Q: What does LDA give for chalcopyrite CuGaSe2 (#122) ((001) in-plane biaxial strain of +0.75%)?
A: The lattice constant a is 5.565 Å, the lattice constant c is 10.89 Å, the density is 5.732 g/cm³, the mean distance to the nearest neighbour is 2.378 Å, the shortest distance from Se to its first shell of neighbours is 2.363 Å and the longest distance from Se to its first shell of neighbours is 2.424 Å.
As measured, unstrained CuGaSe2 (chalcopyrite, I-42d) has a = 5.618, c = 11.01 Å (298 K) and a density of 5.56 g/cm³.

Q: What does r²SCAN give for pyrite-type IrO2?
A: The lattice constant a is 4.902 Å, the density is 12.64 g/cm³, the mean distance to the nearest neighbour is 2.006 Å and the shortest distance from Ir to another atom is 2.006 Å.
When IrO2 (P42/mnm) is measured, the density is 11.7 g/cm³.

Q: What does PBE+D3(BJ) give for titanium molybdenum sulfide (TiMoS4) (#187)?
A: The lattice constant a is 3.219 Å, the lattice constant c is 11.85 Å, the density is 4.248 g/cm³ and the mean distance to the nearest neighbour is 2.410 Å.

Task: estimate the GGA-PBE result for strontium chromium nitride (Sr3CrN3) (#176) (uniaxial strain ∥ [1-100]: +3%).
Answer: lattice constant a 8.000 Å, lattice constant c 5.190 Å, density 4.181 g/cm³, mean distance to the nearest neighbour 2.124 Å, shortest distance from Cr to its first shell of neighbours 1.723 Å and longest distance from Cr to its first shell of neighbours 1.728 Å
As measured, unstrained Sr3CrN3 (P63/m) has a = 7.724, c = 5.249 Å (single crystal, single-crystal X-ray diffraction).